Calculated properties

1. Mg3N2 (P-3m1), -1.5% biaxial strain in the (11-20) plane: TM calculated smallest direct gap 1.824 eV [lab value: unstrained Mg3N2 (Ia-3): band gap = 2.8 eV]
2. Cs2NiTeO6 (P-3m1), at a pressure of 4 GPa: LDA calculated smallest direct gap 1.671 eV
3. C40H42 (P-1): DD-RSH-CAM calculated smallest direct gap 3.283 eV [lab value: C40H42 (P-1): optical gap = 2.47 eV (film, optical absorption onset)]
4. AlAsO4 (C2221), -3% biaxial strain in the (001) plane, other dimensions held: HSE calculated smallest direct gap 6.244 eV, hole mass (harmonic mean over directions) 2.680 m_e
5. InAl5P2As4 (P3m1), -0.5% (0001) biaxial strain: r2SCAN+D3(BJ) calculated smallest direct gap 1.712 eV
6. Al3NO7 (R3m): evGW@r2SCAN calculated smallest direct gap 7.174 eV
7. Zn5HgSe3Te3 (P3m1): HLE16 calculated smallest direct gap 1.245 eV
8. NaMg4PAs2 (P4/mmm): GGA-PBEsol calculated smallest direct gap 0.901 eV
9. KB2BiO6 (R-3): HSE calculated smallest direct gap 4.005 eV, shear modulus (Hill average) 31.46 GPa, Young's modulus (Hill average) 79.32 GPa, elastic constant C11 155.3 GPa, elastic constant C12 35.94 GPa, elastic constant C13 31.28 GPa
10. zircon-type ScVO4, +3% (001) biaxial strain: HSE calculated smallest direct gap 4.321 eV, energy relative to the unstrained cell 15.56 meV/atom, mean in-plane stress, positive in tension 6.815 GPa [lab value: unstrained ScVO4 (I41/amd): optical gap = 3.49 eV (77 K, lowest band of the luminescence excitation spectrum)]
11. C5H4N2O2 (P21/m), uniaxial strain ε = -1% along [010]: optB88-vdW calculated smallest direct gap 2.836 eV
12. Mo2SSeTe2 (P3m1): evGW@r2SCAN calculated smallest direct gap 1.483 eV